{"formula": "ScAlN2", "sg": "Cm", "case": "(0 1 0) slab, 10.1 Å thick layer", "xc": "PBEsol", "ionization potential [eV]": 4.3}
{"formula": "Na3As-type Na3P", "case": "(0001) slab, 13.3 Å thick layer", "xc": "PBE+D3(BJ)", "ionization potential [eV]": 2.7}
{"formula": "InGaNAs", "sg": "R3m", "case": "(11-20) slab, 3.6 Å thick layer", "xc": "PBEsol", "ionization potential [eV]": 5.1}
{"formula": "WMoTe4", "sg": "Pmmn", "case": "sheet, thickness 1 layer", "xc": "rev-vdW-DF2", "ionization potential [eV]": 5.0}
{"formula": "SnGeSi", "sg": "C2/m", "case": "(1 1 0) slab, 7.9 Å slab, dangling bonds saturated with H", "xc": "PBEsol", "ionization potential [eV]": 4.9}
{"formula": "LiAgCl2", "sg": "R-3m", "case": "(11-20) slab, 7.4 Å thick layer", "xc": "PBE0@PBE", "ionization potential [eV]": 7.4}
{"formula": "HgCd2SeTe2", "sg": "I-4m2", "case": "(1 0 0) slab, 9.2 Å thick layer", "xc": "HSEsol", "ionization potential [eV]": 5.8}
{"formula": "MoS2", "case": "sheet", "xc": "PBEsol", "ionization potential [eV]": 6.0}
{"formula": "AlSb", "sg": "F-43m", "case": "(1 1 0) slab, 6.5 Å thick layer", "experimental value": "ionisation energy = 5.22 eV ((110) face)", "xc": "LAK", "ionization potential [eV]": 5.1}
{"formula": "CsCl", "case": "(110) film, about 14 Å thick, with Br for the outermost Cl", "xc": "PBE", "ionization potential [eV]": 5.2}
{"formula": "Ag2S", "sg": "P4_32_12", "case": "(1 0 0) slab, 4.5 Å thick layer", "xc": "LDA", "ionization potential [eV]": 5.2}
{"formula": "Ca2Zn2S3Se", "sg": "P3m1", "case": "(11-20) slab, 4.2 Å thick layer", "xc": "HSE06@PBE", "ionization potential [eV]": 6.3}